CoMn3Nb2 (No. 194) by DFT-r2SCAN => density 8.10 g/cm³, energy above competing phases 40 meV/atom, cohesive energy 4.63 eV/atom, states at Fermi level 0.79 per eV per atom
ordered Sr0.25Ca0.75O (No. 221) by a calculation of effective masses (r2SCAN on HSE06's structure, without spin-orbit coupling) => distance from the electrons' edge to the other spin's 0.00 eV, electrons' distance to the next band at their edge 0.00 eV, holes' least distance to the next band, among the states near their edge 0.00 eV, hole mass in the lightest direction 1.26 mₑ, hole mass in the heaviest direction 1.26 mₑ, distance from the holes' edge to the other spin's 0.00 eV
AlC3La3 (No. 62) by r2SCAN+D4 => volume 18.4 Å³ per atom
Au4Hf (No. 62) by DFT-r2SCAN => volume 17.8 Å³ per atom
ordered CdTe0.2Se0.8 (No. 156) by r2SCANh => calculated least direct gap 0.96 eV, density 5.58 g/cm³, energy above competing phases 13 meV/atom [experiment: CdTe0.2Se0.8 (alloy, P63mc): band gap 1.56 eV (film, optical absorption)]
Cd7HNTe8Zn (No. 1) by r2SCAN+rVV10 => density 5.69 g/cm³, cohesive energy 2.50 eV/atom
CuNi3(112) surface (No. 139), slab: large by DFT-r2SCAN => adsorption energy of H by r2SCAN -0.59 eV, adsorption energy of CH3 by r2SCAN 0.34 eV, adsorption energy of H less that of CH3 by r2SCAN -0.93 eV
Ca3Cu2Sn2P4 (P-3m1) by r2SCAN+rVV10 => density 4.25 g/cm³, energy above competing phases 10 meV/atom, cohesive energy 4.09 eV/atom